{"formula": "AlTaO4", "sg": "I41md", "xc": "PBE", "remark": "doubtful: it includes the strain energy of another functional's geometry", "total energy with respect to the C2/m structure [meV/atom]": 50.68}
{"formula": "Re3WS4Te4", "sg": "R3m, rhombohedral", "xc": "PET-MAD-S 1.6 (machine-learned potential)", "formation energy from the elements [eV atom⁻¹]": -0.49}
{"formula": "Bi3Ca", "sg": "Pm-3m, cubic", "xc": "WC", "cell volume per atom [A^3/atom]": 29.8}
{"formula": "51R-SiC", "sg": "R3m", "case": "+0.5% biaxial strain in the (0001) plane", "xc": "EDIP (force field)", "E(ε) − E(0) [meV/atom]": 0.816, "average in-plane normal stress (+ tensile, − compressive) [GPa]": 2.513}
{"formula": "InAl3O6", "sg": "R3", "case": "-1% biaxial strain in the (0001) plane", "xc": "PBEsol+D3(BJ)", "E(ε) − E(0) [meV/atom]": 2.982, "average in-plane normal stress (+ tensile, − compressive) [GPa]": -5.168}
{"formula": "TaNb3W4Mo4", "sg": "Cm", "case": "+3% uniaxial strain along [100]", "xc": "PBE", "E(ε) − E(0) [meV/atom]": 11.14, "σ_uniaxial (tensile > 0) [GPa]": 6.800}
{"formula": "ZrTiGe2", "sg": "Cmmm, orthorhombic", "case": "at 5 GPa", "xc": "PBE", "density of states within about 0.2 eV of the Fermi energy [states/eV per atom]": 0.510, "⟨vF⟩ [10⁵ m/s]": 3.410}
{"formula": "W4Mo2Ir3Ag3", "sg": "Pm", "case": "-3% biaxial strain in the (001) plane, other dimensions held", "xc": "r2SCAN", "mean NN distance [Å]": 2.679, "min. Ag–1NN distance [Å]": 2.678, "longest Ag bond length in the first coordination shell [Å]": 2.813}
{"formula": "VTlC2", "sg": "R3m, rhombohedral", "xc": "PBEsol", "ρ_calc [g/cm³]": 8.158, "mean NN distance [Å]": 1.961, "lattice parameter a [Å]": 3.436, "lattice constant c [Å]": 16.68, "mean distance d_avg of the 4 nearest atoms from the Tl site [Å]": 2.265}
{"formula": "ZrHf3O8", "sg": "P-4m2, tetragonal", "xc": "PBE", "wavenumber of the lowest-lying optical phonon at the Brillouin zone centre (negative if imaginary) [1/cm]": 17.63}
{"formula": "GeSSe", "sg": "P-3m1, trigonal", "xc": "r2SCAN+rVV10", "cell volume per atom [A^3/atom]": 21.4}
{"formula": "scheelite-type NaO4I", "sg": "I41/a", "xc": "LDA", "cell volume per atom [A^3/atom]": 12.9, "experimental value": "volume 14.18 Å³/atom (diffraction)"}
{"formula": "Heusler SnNi2Mn", "xc": "PBEsol", "C12 [GPa]": 156.1, "C44 [GPa]": 91.96, "maximum local spin moment [μ_B]": 3.412, "νH": 0.386}
{"formula": "AlGa4As5", "sg": "Imm2, orthorhombic", "case": "under uniaxial strain of +2.25% in the [010] direction, other dimensions fixed", "xc": "r2SCAN", "calculated smallest direct gap [eV]": 0.995, "experimental value": "Al0.2Ga0.8As (alloy, F-43m): band gap 1.76 eV (film, low temperature, -400 mV bias, photocurrent onset)"}
{"formula": "BaCaMg4As4", "sg": "P2/m", "case": "-2.4% biaxial strain in the (001) plane", "xc": "PBEsol", "remark": "doubtful", "mean clamped-ion dielectric constant": 9.455, "orientationally averaged refractive index in the long-wavelength limit": 3.075}
{"formula": "cubic diamond (carbon)", "case": "(110) biaxial strain, ε = +1%", "xc": "PBEsol+D3(BJ)", "cell volume per atom [A^3/atom]": 5.7, "experimental value": "unstrained C (Fd-3m): volume 5.67 Å³/atom (diffraction)"}
{"formula": "VTaS5", "sg": "I4mm, tetragonal", "xc": "PBEsol", "ρ_calc [g/cm³]": 2.994, "mean NN distance [Å]": 2.215, "lattice parameter a [Å]": 6.255, "lattice constant c [Å]": 11.12, "mean distance d_avg of the 2 nearest atoms from the S site [Å]": 2.269}
{"formula": "yttrium tantalate", "sg": "I-4m2, tetragonal", "case": "biaxially strained by +2.4% in the (001) plane, cell otherwise fixed", "xc": "r2SCAN", "remark": "doubtful", "E(ε) − E(0) [meV/atom]": 21.30}
{"formula": "SnGe2SiO8", "sg": "P3, trigonal", "case": "at 5 GPa", "xc": "rigid-ion Morse (force field)", "cell volume per atom [A^3/atom]": 18.1}
{"formula": "HfZrSiO6", "sg": "P2, monoclinic", "xc": "PBEsol", "CBM effective mass [m0]": 0.61}
{"formula": "α-copper indium diselenide", "case": "(100) biaxial strain, ε = +2.4%", "xc": "PET-OMat-S (machine-learned potential)", "cell volume per atom [A^3/atom]": 25.7, "experimental value": "unstrained CuInSe2 (I-42d): volume 24.29 Å³/atom (diffraction)"}
{"formula": "Hg2AsI", "sg": "R3m", "xc": "vdW-DF-C09", "calculated energy band gap [eV]": 0.00}
{"formula": "BiOCl", "case": "sheet", "xc": "PET-MAD-S 1.6+D3(BJ) (machine-learned potential)", "mean in-plane stiffness (2D Young's modulus) [N/m]": 90.91}
{"formula": "RbCsGe2Cl6", "sg": "P4/mmm, tetragonal", "xc": "PBEsol", "cell volume per atom [A^3/atom]": 28.1}